formula	symmetry	case	method	remark	result	measured
Ge3Si	P-4m2	+3% biaxial strain in the (001) plane	MACE-MPA-0 (machine-learned potential)	-	V/N 23.1 Å3/atom	-
SrSi	Cmcm, No. 63	-	optB88-vdW	-	calculated E_g 0.00 eV	-
cubic CsK2Sb	-	at p = 1.5 GPa	DFT-PBEsol	-	V/N 35.8 Å3/atom	-
TiAgMoAl5	P4/mmm	-	PET-OMat-S (machine-learned potential)	-	lowest zone-centre optic mode frequency (negative when imaginary) 127.9 cm⁻¹	-
niccolite (NiAs)	-	-	DFT-PBEsol	-	unit-cell edge length a 3.601 Å; unit cell dimension c 4.946 Å; ρ_calc 7.989 g/cm^3; average nearest-neighbor distance ⟨d_NN⟩ 2.419 Å	a = 3.602, c = 5.009 Å (nickeline), density = 7.78 g/cm³ (nickeline, specific gravity)
C54 RuAl2	-	-	optB88-vdW	doubtful: it includes the strain energy of another functional's geometry	E_f -0.66 eV/atom	-
HfScN2	P4/mmm, No. 123	superlattice with 1/1 periodicity	DFT-PBE	-	density of electronic states g(E) within roughly 0.4 eV on either side of the Fermi level 0.213 states/eV per atom	-
AlBP2	P-4m2, No. 115	at p = 20 GPa	DFT-r2SCAN	-	V/N 13.9 Å3/atom	-
antiperovskite Sr3SnO	Pm-3m, No. 221	-	DFT-PBEsol	-	ν (Hill average) 0.183; polycrystalline longitudinal sound velocity 4.506 km/s; shear sound speed (polycrystalline) 2.806 km/s; θ_D from the mean sound velocity 308.7 K	-
AlAs	-	+0.8% uniaxial strain parallel to [001]	HSE06@PBE	-	calculated E_g 2.07 eV	unstrained AlAs (F-43m): band gap = 2.16 eV (298 K)
L12 Pt3In	-	-	SCAN	-	V/N 15.7 Å3/atom	volume = 15.86 Å³/atom (diffraction)
In5Sn	R32, No. 155	-	DFT-r2SCAN	-	ρλ product along [001] 8.498 10⁻¹⁶ Ω m²	-
cubic BAs	-	+1.2% equibiaxial strain in (001)	DFT-r2SCAN	-	harmonic average of the effective mass of holes over crystal directions 0.211 m_e; E(ε) − E(0) 3.662 meV atom⁻¹; avg. in-plane stress (+ = tension) 3.763 GPa	-
hcp Re	P6_3/mmc, No. 194	-	DFT-r2SCAN	-	density of electronic states g(E) within roughly 0.2 eV on either side of the Fermi level 0.743 states/eV per atom; ħω_p (directional average) 7.656 eV; in-plane Drude plasma frequency 6.990 eV; c-axis Drude plasma frequency 8.838 eV; mean ρ_0 × λ over crystal directions 6.096 10⁻¹⁶ Ω m²; resistivity–mean free path product in the basal plane 7.310 10⁻¹⁶ Ω m²	-
Ti2AlC MAX phase	P63/mmc	-0.75% biaxial strain in the (0001) plane	DFT-PBEsol	-	density of electronic states g(E) within roughly 0.2 eV on either side of the Fermi level 0.350 states/eV per atom; E(ε) − E(0) 1.753 meV atom⁻¹; avg. in-plane stress (+ = tension) -2.733 GPa	-
GaBPSb	P3m1, No. 156	-4.5% [0001] uniaxial strain, lateral dimensions fixed	DFT-PBEsol	doubtful	stress along the uniaxial loading direction (positive for tension) -12.20 GPa	-